Calculated properties

NiZnSn$_8$ in #21 (-0.75% (100) biaxial strain) was studied in DFT (PBE) (remark: doubtful), where its density of states within about 0.2 eV of the Fermi level equals 0.507 states/eV per atom. Within DFT (PBEsol), WGe2 in P6222 is found to have a density of states within about 0.2 eV of the Fermi level of 0.296 states/eV per atom, a shear modulus (Hill average) of 106.0 GPa, a Young's modulus (Hill average) of 268.0 GPa, an elastic constant C11 of 316.3 GPa, an elastic constant C12 of 88.56 GPa and an elastic constant C13 of 135.0 GPa. Within DFT (PBEsol), hcp palladium in #194 is found to have a density of states within about 0.2 eV of the Fermi level of 2.356 states/eV per atom and a mean Fermi velocity of 2.487 10⁵ m/s. Fe$_3$AlB in #221 (using the Ti$_3$AlB cell parameters) was studied in MS2, where its density of states within about 0.2 eV of the Fermi level equals 1.138 states/eV per atom, its spin polarisation near the Fermi level equals -70.11 % and its largest spin moment on one atom equals 2.556 μB. Within DFT (PBE), Ni6GeSi in P4/mmm (-3% biaxial strain in the (001) plane) (remark: doubtful) is found to have a density of states within about 0.2 eV of the Fermi level of 0.449 states/eV per atom. TiMoCo$_2$Al$_4$ in #25 was studied in WC, where its density of states within about 0.2 eV of the Fermi level equals 0.902 states/eV per atom, its spin polarisation near the Fermi level equals -12.67 % and its largest spin moment on one atom equals 1.023 μB. Within DFT-LDA, TiMoSi$_2$ in #25 (-1.5% (001) biaxial strain) is found to have a density of states within about 0.2 eV of the Fermi level of 0.464 states/eV per atom, a mean Fermi velocity of 5.131 10⁵ m/s, an energy relative to the unstrained cell of 6.152 meV/atom and a mean in-plane stress, positive in tension of -4.461 GPa. Within DFT (PBE), RuCo$_2$Si$_6$ in #164 is found to have a density of states within about 0.2 eV of the Fermi level of 0.350 states/eV per atom. Within DFT (PBE), a 2D sheet of HfVSe$_2$Te$_2$ (uniaxially strained by +2% along a shortest lattice vector) is found to have a density of states within about 0.2 eV of the Fermi level of 0.564 states/eV per atom, a spin polarisation near the Fermi level of 73.88 %, a largest spin moment on one atom of 1.448 μB, an energy relative to the unstrained cell of 2.391 meV/atom and a uniaxial stress, positive in tension of 0.884 N/m. Pb$_2$ZrNbO$_6$ in #123 (+1% [001] uniaxial strain) was studied in DFT (PBEsol), where its density of states within about 0.2 eV of the Fermi level equals 0.327 states/eV per atom, its energy relative to the unstrained cell equals 1.099 meV/atom and its uniaxial stress, positive in tension equals 2.675 GPa. MnFe$_2$ in #69 ((010) in-plane biaxial strain of +1.6%, no out-of-plane cell relaxation) was studied in DFT (PBE), where its density of states within about 0.2 eV of the Fermi level equals 1.176 states/eV per atom, its mean Fermi velocity equals 2.951 10⁵ m/s, its spin polarisation near the Fermi level equals 49.30 %, its largest spin moment on one atom equals 2.222 μB and its mean in-plane stress, positive in tension equals 7.253 GPa. Within DFT (PBE), Ga$_3$AlSb$_3$As in #160 (remark: doubtful) is found to have a density of states within about 0.2 eV of the Fermi level of 0.034 states/eV per atom. A 2D sheet of TiSnSe$_4$ (using the HfSnSe$_4$ cell parameters) was studied in DFT (PBEsol) (remark: doubtful), where its density of states within about 0.2 eV of the Fermi level equals 0.268 states/eV per atom. AuAgPb$_3$ in #5 (-4.5% strain along [001], no Poisson relaxation) was studied in DFT-LDA, where its density of states within about 0.2 eV of the Fermi level equals 0.406 states/eV per atom. Within DFT (PBE), Fe$_7$Co in #65 is found to have a density of states within about 0.2 eV of the Fermi level of 0.899 states/eV per atom, a spin polarisation near the Fermi level of 21.15 % and a largest spin moment on one atom of 2.481 μB. Within DFT-LDA, TiCu in #187 ((0001) in-plane biaxial strain of -2.4%, no out-of-plane cell relaxation) is found to have a density of states within about 0.2 eV of the Fermi level of 0.861 states/eV per atom and a mean Fermi velocity of 3.438 10⁵ m/s. Mn$_2$Co$_4$GaGe in #166 was studied in DFT (PBE), where its density of states within about 0.2 eV of the Fermi level equals 0.402 states/eV per atom, its spin polarisation near the Fermi level equals 88.71 % and its largest spin moment on one atom equals 2.813 μB. VGe$_2$Sb in #160 (+3.6% (0001) biaxial strain) was studied in DFT-LDA, where its density of states within about 0.2 eV of the Fermi level equals 0.801 states/eV per atom, its mean Fermi velocity equals 2.332 10⁵ m/s, its energy relative to the unstrained cell equals 19.26 meV/atom and its mean in-plane stress, positive in tension equals 4.167 GPa. Within DFT (PBEsol), A15 Ta$_3$Au (+1.5% (001) biaxial strain) is found to have a density of states within about 0.2 eV of the Fermi level of 1.410 states/eV per atom, an energy relative to the unstrained cell of 11.03 meV/atom and a mean in-plane stress, positive in tension of 6.668 GPa. Measurements on Co (P63/mmc) find an ordered moment of 1.71 μB (powder, for Co). Within DFT-LDA, hcp Co in P63/mmc is found to have a density of states within about 0.2 eV of the Fermi level of 0.804 states/eV per atom, a mean Fermi velocity of 3.918 10⁵ m/s, a spin polarisation near the Fermi level of -57.17 % and a largest spin moment on one atom of 1.604 μB. When unstrained MnPSe3 (layered rhombohedral, R-3) is measured, the ordered moment is 4.666 μB (powder, for Mn, 15 K, neutron magnetic PDF). manganese selenophosphate (MnPSe$_3$) in #12 (using the MnPS$_3$ cell parameters) was studied in DFT (PBE), where its density of states within about 0.2 eV of the Fermi level equals 0.375 states/eV per atom, its spin polarisation near the Fermi level equals 63.95 % and its largest spin moment on one atom equals 4.188 μB. Within DFT (PBE), Sr$_2$ZrRuO$_6$ in #12 (+2% [100] uniaxial strain) is found to have a density of states within about 0.2 eV of the Fermi level of 0.281 states/eV per atom, a spin polarisation near the Fermi level of -99.35 %, a largest spin moment on one atom of 1.095 μB, an energy relative to the unstrained cell of 2.944 meV/atom and a uniaxial stress, positive in tension of 3.645 GPa. PtPd$_2$NiSi$_4$ in #6 was studied in DFT (PBE), where its density of states within about 0.2 eV of the Fermi level equals 0.278 states/eV per atom. Within DFT (r2SCAN), CsCl-type tin antimonide is found to have a density of states within about 0.2 eV of the Fermi level of 0.562 states/eV per atom and a mean Fermi velocity of 13.18 10⁵ m/s. Within DFT-LDA, NbOS in #65 is found to have a density of states within about 0.2 eV of the Fermi level of 0.554 states/eV per atom. NbWSSe$_3$ in #156 (+2% (0001) biaxial strain) was studied in DFT (r2SCAN), where its density of states within about 0.2 eV of the Fermi level equals 0.489 states/eV per atom. Co$_2$AgCu in #10 was studied in DFT (PBEsol), where its density of states within about 0.2 eV of the Fermi level equals 1.059 states/eV per atom, its mean Fermi velocity equals 2.946 10⁵ m/s, its spin polarisation near the Fermi level equals -69.53 % and its largest spin moment on one atom equals 1.668 μB. Within DFT-LDA, MgGeSi$_2$N$_4$ in #82 (remark: doubtful) is found to have a density of states within about 0.2 eV of the Fermi level of 0.046 states/eV per atom. Within SCAN, Mo$_2$NbN$_3$ in #71 is found to have a density of states within about 0.2 eV of the Fermi level of 0.598 states/eV per atom. Within AM05, WMoN2 in Pmm2 (+2.25% shear strain between [010] and [100]) is found to have a density of states within about 0.2 eV of the Fermi level of 0.508 states/eV per atom, a mean Fermi velocity of 5.573 10⁵ m/s, an energy relative to the unstrained cell of 2.340 meV/atom and a shear stress of 3.203 GPa. Within AM05, V$_6$GeSi in #200 (+2.4% [001] uniaxial strain) is found to have a density of states within about 0.2 eV of the Fermi level of 1.335 states/eV per atom, an energy relative to the unstrained cell of 3.707 meV/atom and a uniaxial stress, positive in tension of 4.533 GPa. Ge$_3$C in #115 (+2.4% (110) biaxial strain) was studied in DFT (PBEsol), where its density of states within about 0.2 eV of the Fermi level equals 0.108 states/eV per atom and its mean in-plane stress, positive in tension equals 4.014 GPa.